Calculated properties

We ran r2SCAN+D3(BJ)-ATM on Mg₂CdTe₃ [Cc, #9] and found that its formation energy is -0.9 eV/atom. When a neutral Al interstitial in In2AlP3 [C222] (24-atom cell) is calculated with HSE06, the theoretical width of the largest electronic gap close to EF is 0.506 eV and the theoretical ε(lowest unoccupied) − ε(highest occupied) is 0.000 eV. When a (100) slab of tetragonal antiperovskite Cr₃NAs (slab thickness = 5.3 Å) is calculated with PBEsol (remark: doubtful: the cells may be in different spin or electronic states, so their differences needn't come from the stated change), the DOS near EF (about ±0.2 eV) is 0.733 states/eV per atom, the spin polarization near the Fermi level is 18.65 % and the largest single-site spin moment (m_max) is 1.841 Bohr magnetons. When the (001) surface of Pd6CuAl2 [Fmmm] (18.2 Å film) is calculated with PET-MAD-S 1.6 (machine-learned potential), the surface energy σ is 1.6 J/m². We ran AM05 on TiNbCAs [P-3m1] and found that its DOS near EF (about ±0.4 eV) is 0.293 states/eV per atom. We ran r2SCAN on a neutral vacancy on the Zn sublattice (VZn) (site 2 of 3) in Sr₄Zn₃Si [Pmm2, #25] (32-atom supercell) and found that its maximum host-atom displacement is 0.228 Å. When a (010) slab of BiSO₃F [P2₁/m, #11] (slab thickness = 10.6 Å) is calculated with HSE12+SOC, the theoretical bandgap energy is 3.5 eV. We ran r2SCAN on RbMnP [P4/nmm] and found that its lattice parameter a is 3.821 Å, its cell parameter along the c axis is 11.48 Å, its volumetric mass density is 3.394 g cm⁻³, its average nearest-neighbor distance ⟨dNN⟩ is 2.666 Å and its shortest interatomic distance d_min is 2.308 Å. Experiment gives it a = 4.284 Å (292 K, neutron powder diffraction). We ran PBEsol on Fe₂Co₅ [C2/m, #12] and found that its mean atomic volume is 10 Å³ per atom. We ran TM on a (101̄0) slab of Cd₆S₂Se₃Te [P31m, #157] (slab thickness = 19.3 Å) (remark: doubtful: it includes the strain energy of another functional's geometry) and found that its surface energy σ is 0.4 J/m². We ran r2SCAN on Si at the Se position (SiSe) in CdSe [Fm3̄m, #225] (1 of 16 replaced) (remark: doubtful: the average over energy may be far from the value at the Fermi level itself, and can even change the other way) and found that its DOS near EF (about ±0.4 eV) is 0.251 states/eV per atom. We ran optB88-vdW on a (100) slab of LaIr₂Al₂ [P4/nmm, #129] (slab thickness = 8.5 Å) and found that its work function φ is 4.2 eV.